HgBe₂Te₃ (No. 31) by r²SCAN+rVV10 => volume 25.9 Å³/atom
Ti₄WC₄ (No. 87) by r²SCAN => volume 11.2 Å³/atom
Pb₆S₅ (No. 12) by r²SCAN+rVV10 => volume 27.3 Å³/atom
BaLu₂O₄ (No. 62) by r²SCAN => volume 14.8 Å³/atom
ScAlP₂ (No. 122) by HSE06+D3 => volume 22.2 Å³/atom
ZnMo₂O₇ (No. 14) by r²SCAN => volume 15.7 Å³/atom
Ni3SnBi (Pnma) by r²SCAN+rVV10 => volume 15.5 Å³/atom
Ti₆C₅ (No. 151) by r²SCAN => volume 11.1 Å³/atom
Mn₂Ti₂F₁₅ (No. 4) by r²SCAN+U+rVV10 => volume 13.6 Å³/atom
Na6Si2H5S4F (C2) by HSE06 => volume 17.3 Å³/atom
KLiCu₂Si₄O₁₀F₂ (No. 2) by r²SCAN+U => volume 11.7 Å³/atom
Tm₃Ru (No. 62) by r²SCAN => volume 24.8 Å³/atom
CuAlSi₂N₄ (No. 7) by r²SCAN => volume 9.9 Å³/atom
Co₃Al₂Ge₄ (No. 164) by r²SCAN => volume 14.5 Å³/atom
Bi15SbO8F32 (P1) by r²SCAN+rVV10 => volume 13.6 Å³/atom
BiIrSe (No. 61) by r²SCAN+rVV10 => volume 21.5 Å³/atom
CuAlI₄ (No. 218) by r²SCAN+rVV10 => volume 45.7 Å³/atom
LaCoGe (No. 129), non-spin-polarized by r²SCAN => volume 20.7 Å³/atom; vs experiment: LaCoGe (P4/nmm): volume = 20.60 Å³/atom (diffraction)
Ta3AuC2 (P-3m1) by r²SCAN => volume 13.6 Å³/atom
LaIrO (No. 63) by r²SCAN => volume 19.8 Å³/atom
Bf-titanium monoboride, non-spin-polarized by r²SCAN => volume 10.6 Å³/atom; vs experiment: TiB (Pnma): volume = 10.67 Å³/atom (diffraction)
Li₂HoYTe₄ (No. 156) by r²SCAN+rVV10 => volume 30.7 Å³/atom
CsTh₂Al₄Si₆ (No. 164) by r²SCAN => volume 23.1 Å³/atom
Sm₄(HO₂)(SeO₃)₄(OH)₃·4H₂O (No. 1) by r²SCAN+rVV10 => volume 11.0 Å³/atom